Calculated properties

tetragonal Tl2TeBr6 [P4/mnc] by vdW-DF-cx → lattice constant a 7.252 Å, lattice constant c 11.010 Å; vs experiment: a = 7.468, c = 10.682 Å (diffraction)
θ-copper dialuminide [I4/mcm] by LAK → lattice constant a 6.053 Å, lattice constant c 4.795 Å; vs experiment: a = 6.062, c = 4.89 Å (tetragonal)
tetragonal intermetallic Zr2Ga [I4/mcm] by PBE → lattice constant a 6.711 Å, lattice constant c 5.456 Å; vs experiment: a = 6.712, c = 5.443 Å (CuAl2 type)
bcc caesium by revPBE → lattice constant a 6.373 Å; vs experiment: a = 6.05 Å (bcc, equilibrium value at absolute zero)
cubic europous fluoride by rVV10 → lattice constant a 5.833 Å; vs experiment: a = 5.8 Å (fluorite, 298 K)
UB4 [P4/mbm] by PBE0 → lattice constant a 7.098 Å, lattice constant c 4.004 Å; vs experiment: a = 7.066, c = 3.97 Å (tetragonal, X-ray diffraction)
Ba2YCu3O7 [Pmmm] by revPBE → lattice constant a 3.853 Å, lattice constant b 3.944 Å, lattice constant c 11.986 Å; vs experiment: a = 3.813, b = 3.881, c = 11.633 Å (diffraction, on the paper's own axes)
cubic C (carbon) [Fd-3m] by vdW-DF-cx → lattice constant a 3.565 Å; vs experiment: a = 3.56 Å (diamond, 298 K)